CuCrO2 (P63/mmc): calculated and measured properties

Volume. Calculations give 10.93 Å³/atom with r2SCAN+U, 11.23 Å³/atom with rigid-ion Morse (force field), 10.82 Å³/atom with r2SCAN, 10.82 Å³/atom with r2SCAN+U+rVV10, 10.76 Å³/atom with PBEsol and 11.51 Å³/atom with MACE-MPA-0 (machine-learned potential). In the lab it is 10.92 Å³/atom (diffraction).

Lattice constant a. Calculations give 2.964 Å with PBEsol. Experiment gives 2.974 Å (diffraction).

Lattice constant c. Calculations give 11.31 Å with PBEsol. Experiment gives 11.4 Å (diffraction).